Q: What does PBEsol give for Al2MoB2 [No. 44]?
A: The average volume per atom is 12 A^3/atom.

Task: estimate the r²SCAN+rVV10 result for Ga3B3N5As [No. 156] (biaxial ε∥ = +0.75%, (0001) plane).
Answer: average volume per atom 10 A^3/atom

Task: estimate the PBE+D3 result for GaIn2N2As [No. 156] (+1% uniaxial strain parallel to [0001]).
Answer: average volume per atom 18 A^3/atom

Q: What does PBEsol give for ReW [No. 65] (biaxial ε∥ = +2%, (100) plane)?
A: The average volume per atom is 15 A^3/atom.

Task: estimate the PET-OMat-S (machine-learned potential) result for ordered Mo0.5W0.5N [No. 123].
Answer: average volume per atom 10 A^3/atom

Task: estimate the PET-OMat-S (machine-learned potential) result for Ni3Co4Fe7 [No. 123] (external pressure of 16 GPa).
Answer: average volume per atom 10 A^3/atom

Task: estimate the PBEsol result for Nb2Hg [No. 194].
Answer: average volume per atom 18 A^3/atom

Q: What does rev-vdW-DF2 give for Ge2SbAlTe5 [No. 156]?
A: The average volume per atom is 28 A^3/atom.

Q: What does PBE give for 2H-GaAgO2?
A: The average volume per atom is 12 A^3/atom.
As measured, GaAgO2 (Pna21) has a volume of 13.59 Å³/atom (293 K, diffraction).

Q: What does PET-MAD-S 1.6 (machine-learned potential) give for CdSe [P63/mmc]?
A: The average volume per atom is 27 A^3/atom.
Experimentally, CdSe (P63mc) has a volume of 28.05 Å³/atom (diffraction).

Task: estimate the PET-OMat-S (machine-learned potential) result for Mn2STe [R-3m] (remark: not the ground state).
Answer: average volume per atom 19 A^3/atom

Task: estimate the r2SCAN result for In2ScYN4 [No. 166].
Answer: average volume per atom 13 A^3/atom

Q: What does PBEsol give for FeCo [No. 221]?
A: The average volume per atom is 11 A^3/atom.
When it is measured, the volume is 11.66 Å³/atom (diffraction).

Task: estimate the PET-OMat-S (machine-learned potential) result for CoMnP [No. 189] (biaxial ε∥ = +2.4%, (0001) plane).
Answer: average volume per atom 12 A^3/atom
Experimentally, unstrained CoMnP (Pnma) has a volume of 11.68 Å³/atom (diffraction).

Q: What does PW91 give for LiInO [No. 123] (external pressure of 2.5 GPa)?
A: The average volume per atom is 13 A^3/atom.

Task: estimate the PET-MAD-S 1.6 (machine-learned potential) result for ScBSe3 [No. 119] (biaxial ε∥ = +1.5%, (001) plane).
Answer: average volume per atom 21 A^3/atom

Task: estimate the PBE result for CdPbSeTe [P3m1].
Answer: average volume per atom 39 A^3/atom

Task: estimate the PBE result for ordered In1.5Al0.5O3 [No. 8].
Answer: average volume per atom 13 A^3/atom

Task: estimate the PET-MAD-S 1.6 (machine-learned potential) result for MgZnO2 [P3m1].
Answer: average volume per atom 12 A^3/atom

Q: What does WC give for rock-salt GaTe [Fm-3m] (at 4 GPa)?
A: The average volume per atom is 24 A^3/atom.
Measurements on GaTe (C2/m) at ambient pressure find a volume of 29.94 Å³/atom (diffraction).

Q: What does PBEsol give for L12 FePt3 [No. 221]?
A: The average volume per atom is 14 A^3/atom.
Experimentally, FePt3 (Pm-3m) has a volume of 14.42 Å³/atom (diffraction).

Q: What does LDA give for ordered PbS0.25Se0.25Te0.5 [No. 12]?
A: The average volume per atom is 29 A^3/atom.

Task: estimate the PBE result for anti-Ruddlesden-Popper Sr4P2O [I4/mmm].
Answer: average volume per atom 27 A^3/atom

Task: estimate the PET-OMat-S (machine-learned potential) result for Ba2LaCu3O7 [Pmmm] (-3% biaxial strain in the (001) plane).
Answer: average volume per atom 14 A^3/atom